DFT results

Nb2ZrC2 (space group Immm) by r2SCAN (remark: without LO-TO splitting) => ω_max(Γ) 613 cm-1
Ru3LaBa4O12 (space group C2/m) by r2SCAN (remark: without LO-TO splitting) => ω_max(Γ) 772 cm-1
Ca2SeS (space group R-3m) by r2SCAN (remark: without LO-TO splitting) => ω_max(Γ) 267 cm-1
SnBa2TeS5 (space group Cmc21) by r²SCAN+rVV10 (remark: has imaginary modes; without LO-TO splitting) => ω_max(Γ) 330 cm-1
NiMg7Si4O16 (space group P-1) by r²SCAN+U (remark: without LO-TO splitting) => ω_max(Γ) 983 cm-1
molybdenum trioxide (space group Pc) by r²SCAN+rVV10 (remark: without LO-TO splitting) => ω_max(Γ) 1018 cm-1; vs measured: MoO3 (orthorhombic alpha, Pnma): highest zone-centre phonon 996 cm⁻¹ (300 K, micro-Raman)
BaInIO6 (space group P312) by r2SCAN (remark: without LO-TO splitting) => ω_max(Γ) 693 cm-1
tristrontium magnesium disilicate (space group P-3m1) by r2SCAN (remark: has imaginary modes; without LO-TO splitting) => ω_max(Γ) 1036 cm-1
aluminum tantalate (space group I41/a) by r2SCAN (remark: without LO-TO splitting) => ω_max(Γ) 835 cm-1
BaCl2·H2O (space group Pnma) by r2SCAN (remark: without LO-TO splitting) => ω_max(Γ) 3744 cm-1
Al3LaCaO7 (space group P21) by r2SCAN (remark: without LO-TO splitting) => ω_max(Γ) 908 cm-1
Li2CoCl4 (space group P2/m) by r²SCAN+U (remark: without LO-TO splitting) => ω_max(Γ) 355 cm-1
CsK2HoP2O8 (space group P-3m1) by r2SCAN (remark: without LO-TO splitting) => ω_max(Γ) 1159 cm-1
ZnCdHg2S4 (space group I-42m) by r2SCAN (remark: without LO-TO splitting) => ω_max(Γ) 296 cm-1
nickel ultraphosphate (space group P-1) by r²SCAN+U (remark: without LO-TO splitting) => ω_max(Γ) 1385 cm-1
La3Ta2N5S2 (space group I4/mmm) by r2SCAN (remark: has imaginary modes; without LO-TO splitting) => ω_max(Γ) 929 cm-1
silver ferricyanide (space group P-31m) by r2SCAN (remark: without LO-TO splitting) => ω_max(Γ) 2225 cm-1
RuBiS (space group P21/c) by r2SCAN (remark: without LO-TO splitting) => ω_max(Γ) 397 cm-1
In2ZnAg2S5 (space group Cm) by r2SCAN (remark: without LO-TO splitting) => ω_max(Γ) 350 cm-1
C3H5NO2SZn (space group P212121) by r²SCAN+rVV10 (remark: without LO-TO splitting) => ω_max(Γ) 3537 cm-1
Mn2LuO5 (space group Pbam) by r²SCAN+U (remark: without LO-TO splitting) => ω_max(Γ) 719 cm-1
Ga2SrSi2O8 (space group P21/c) by r2SCAN (remark: without LO-TO splitting) => ω_max(Γ) 1045 cm-1
Sc6Ru7Ga16 (space group Fm-3m) by r2SCAN (remark: has imaginary modes; without LO-TO splitting) => ω_max(Γ) 274 cm-1
HfPtSr2O6 (space group C2/m) by r2SCAN (remark: without LO-TO splitting) => ω_max(Γ) 815 cm-1